AlTi$_2$N (P6$_3$/mmc), -1% biaxial strain parallel to (0001) by DFT-r2SCAN -> lowest ω$_{opt}$(Γ) (< 0 if imaginary) 108.7 1/cm
AgNCO (R$\bar{3}$), pressure: 4 GPa by DFT-r2SCAN -> lowest ω$_{opt}$(Γ) (< 0 if imaginary) 28.28 1/cm, average high-frequency dielectric constant 3.898, static refractive index n(0) averaged over directions 1.974, linear birefringence (e-ray index minus o-ray index) 0.430
HfZnO$_3$ (Pnma) by MACE-MPA-0 (machine-learned potential) -> cell volume per atom 11.6 Å3/atom
ZnAu (P4/nmm) by PET-MAD-S 1.6 (machine-learned potential) -> cell volume per atom 16.3 Å3/atom; vs measured: ZnAu (Pm-3m): volume 15.48 Å³/atom (diffraction)
GeAs$_2$Te$_4$ (R$\bar{3}$m) by LDA (VWN) -> calculated smallest valence-to-conduction band gap at the same k-point 0.268 eV
MgZn3Zr4Rh4 (I4mm), -2.4% uniaxial strain along [001], other dimensions held by DFT-HSE06 -> calculated bandgap energy 0.00 eV
NaY2AgSe4 (P2/m), -1% uniaxial strain along [010] by DFT-HSE06 -> longest center-to-vertex distance in the Se coordination polyhedron 3.001 angstrom, strain averaged over the two transverse directions 0.298 %
1T-PdSe$_2$ by r2SCAN+SOC -> density of states within about 0.4 eV of the Fermi energy 0.364 states/eV per atom
PdMg$_2$O$_4$ (Cmmm) by SCAN+rVV10 (remark: doubtful) -> electron effective mass 0.71 m_e
CoSiN$_2$ (P6$_3$/mmc), with the lattice vectors of CoCN$_2$ by vdW-DF2 -> lowest ω$_{opt}$(Γ) (< 0 if imaginary) -248.9 1/cm
hexagonal La$_2$O$_3$, under uniaxial strain of -3% in the [11$\bar{2}$0] direction by MS1 -> calculated smallest valence-to-conduction band gap at the same k-point 4.383 eV; vs measured: La2O3 (C-form, Ia-3): optical gap 5.6 eV (film, onset of strong absorption, UV absorption edge)
wurtzite ZnSe, +2% biaxial strain parallel to (11$\bar{2}$0) by DFT-PBEsol -> cell volume per atom 23.0 Å3/atom; vs measured: unstrained ZnSe (P63mc): volume 22.39 Å³/atom (diffraction)
HfZrPtN (P-6m2) by DFT-PBEsol -> density of states within about 0.2 eV of the Fermi energy 0.767 states/eV per atom, modulus of rigidity (Hill average) 60.01 GPa, VRH Young's modulus 163.9 GPa, elastic stiffness c11 245.1 GPa, elastic stiffness c12 161.6 GPa, elastic stiffness c13 178.7 GPa
Cu$_2$La$_4$O (I4/mmm) by MACE-MPA-0 (machine-learned potential) -> lowest ω$_{opt}$(Γ) (< 0 if imaginary) 42.79 1/cm
GaIn$_4$P$_2$Sb$_3$ (R3m), -2% biaxial strain parallel to (0001) by SevenNet-l3i5+D3(BJ) (machine-learned potential) -> E(ε) − E(0) 6.342 meV/atom, mean in-plane stress (negative in compression) -1.753 GPa
AlNiCo$_2$ (P4/mmm) by DFT (LDA) -> lowest ω$_{opt}$(Γ) (< 0 if imaginary) 190.8 1/cm
ZnNb$_2$ (I4/mcm) by DFT (LDA) -> density of states within about 0.2 eV of the Fermi energy 0.816 states/eV per atom
PbHfGe$_2$O$_8$ (Cmm2) by DFT-PBEsol -> formation energy -1.89 eV/atom
Al$_3$InAs$_2$Sb$_2$ (R3m), (0001) in-plane biaxial strain of +3%, no out-of-plane cell relaxation by DFT-HSE06 -> calculated smallest valence-to-conduction band gap at the same k-point 0.878 eV, E(ε) − E(0) 21.28 meV/atom, mean in-plane stress (negative in compression) 3.873 GPa
Y$_2$SbSe (P4/mmm) by DFT (LDA) (remark: without LO-TO splitting) -> maximum zone-center phonon frequency (no LO-TO splitting) 220 1/cm
AuCa$_2$O$_2$Br (R$\bar{3}$m), -3% biaxial strain parallel to (0001) by DFT-r2SCAN (remark: without LO-TO splitting) -> maximum zone-center phonon frequency (no LO-TO splitting) 609 1/cm
Pt$_2$W (I4/mmm) by r2SCAN-L (remark: doubtful) -> ⟨v$_F$⟩ 2.239 10⁵ m/s
Hg$_3$Pb$_3$S$_4$Se$_2$ (P3m1) by DFT-PBEsol -> cell volume per atom 30.8 Å3/atom
Tl2VF6 (Fm-3m), +1.6% uniaxial strain along [111] by MACE-MPA-0 (machine-learned potential) -> lowest ω$_{opt}$(Γ) (< 0 if imaginary) -27.76 1/cm
Sn$_8$CoFe$_3$ (P422) by MACE-MPA-0 (machine-learned potential) -> cell volume per atom 19.0 Å3/atom
Pt$_2$TiZrCa (I$\bar{4}$m2) by DFT-HSE06 -> elastic stiffness c33 156.7 GPa, elastic stiffness c44 34.73 GPa, Poisson's ratio (Hill) 0.345, longitudinal acoustic velocity (polycrystalline average) 4.437 km s⁻¹, speed of sound (shear waves, polycrystal) 2.159 km s⁻¹, Debye temperature from elastic wave velocities 259.5 K
Sn$_2$Co$_3$Ge$_2$ (Immm) by DFT-r2SCAN -> cell volume per atom 15.4 Å3/atom
Sb$_2$S$_2$Se (R$\bar{3}$m), -2.25% biaxial strain parallel to (0001) by r2SCAN+rVV10 -> cell volume per atom 24.7 Å3/atom
Ga$_3$InGe$_4$O$_{14}$ (R$\bar{3}$m) by MACE-MPA-0 (machine-learned potential) (remark: doubtful: the cell and its end members may not have kept one structure) -> energy of mixing ΔE$_{mix}$ (reference states: In$_2$Ge$_2$O$_7$ and Ga$_2$Ge$_2$O$_7$, both in space group Fd$\bar{3}$m) -1.422 meV/atom
Ba$_3$SeTe$_2$ (P$\bar{3}$m1), with the lattice vectors of Pb$_3$SeTe$_2$ by DD-PBE0 -> calculated bandgap energy 1.72 eV
GeSi$_5$ (P3m1), -0.75% biaxial strain parallel to (0001) by DFT-HSE06 -> calculated smallest valence-to-conduction band gap at the same k-point 2.280 eV
TbNaO$_2$ (I4$_1$/amd), -0.5% biaxial strain parallel to (001) by DFT-r2SCAN -> largest atomic spin magnetic moment 5.885 μB, E(ε) − E(0) 0.528 meV/atom, mean in-plane stress (negative in compression) -1.234 GPa